Computed values

1. monoclinic As1 Bi1 O2 Sr2 Te3 (Cm), at the lattice parameters of Sr2BiSbO2Te3: HSE12s computed band gap 1.1 eV
2. orthorhombic ordered Mg0.2Hg0.2Zn0.6Se (Imm2): PBEsol computed band gap 0.7 eV
3. orthorhombic O4 Ta1 Ti1 (Cmc2_1): optPBE-vdW computed band gap 0.0 eV
4. tetragonal Cu3 Ir1 Sc4 (P4/mmm): r²SCAN computed band gap 0.0 eV
5. trigonal Ge1 Se1 Sn2 Te2 (P3m1): HSE12s computed band gap 0.5 eV
6. rhombohedral Bi2 O6 Ru1 Ti1 (R-3m), at a pressure of 6 GPa: r²SCAN (remark: doubtful: the gap is so narrow that the bands may be crossed or inverted) computed band gap 0.1 eV
7. hexagonal H1 I2 Lu1 (P6_3/mmc): r²SCAN-L computed band gap 3.1 eV
8. trigonal Ni2 Pd1 (P-3m1), ε_biax = -0.75% in the (0001) plane: PBEsol computed band gap 0.0 eV
9. monoclinic Ba1 Bi1 F1 Te2 (C2/m): r²SCAN-L computed band gap 0.7 eV
10. monoclinic C5H4N2S2 (P2_1/m): r²SCANh computed band gap 1.4 eV
11. ScGe2 (Cmcm), +3.38% shear strain between [100] and [001]: HISS computed band gap 0.0 eV; vs measured: unstrained ScGe2 (Cmcm): band gap 0 eV (a metal, no gap)
12. hexagonal As1 Cu1 Sr1 (P6_3/mmc): PBEsol computed band gap 0.0 eV
13. rhombohedral As7 Ga6 In1 (R3m), ε_biax = -2.4% in the (0001) plane: evGW0@r²SCAN computed band gap 1.2 eV
14. trigonal Al6 S1 Se3 Te2 (P3m1): HSEsol computed band gap 1.6 eV
15. tetragonal Nb5 W4 (I4/mmm), ε_biax = -1.5% in the (001) plane: PBEsol computed band gap 0.0 eV
16. S2 Se2 Sn1 Ti1, 2D form: HSEsol computed band gap 0.0 eV
17. tetragonal Mg1 Se5 Sn4 (I4/m): PBEsol (remark: doubtful: the gap is so narrow that the bands may be crossed or inverted) computed band gap 0.1 eV
18. tetragonal spinel ZnV2O4, ε_biax = +3% in the (100) plane: r²SCAN computed band gap 0.0 eV
19. monoclinic Pb9 S21 Sb8 (C2/c), shear strain of +1.12% between the [100] and [010] directions: DD-RSH-CAM computed band gap 2.2 eV; vs measured: unstrained Pb9 S21 Sb8 (semseyite, C2/c): band gap 1.5 eV
20. rhombohedral Al2 Ge3 Zr5 (R-3m): HSEsol computed band gap 0.0 eV
21. HfSnPtTe6 (P3m1): r²SCAN computed band gap 0.0 eV
22. orthorhombic Fe5 Zn1 (Cmmm): LDA computed band gap 0.0 eV
23. monoclinic ordered IrNiGe1.5Si0.5 (Pm), ε_biax = +3% in the (010) plane: PBEsol computed band gap 0.0 eV
24. In3Ga2P4As (I-4m2), at 6 GPa: HSE06 computed band gap 1.9 eV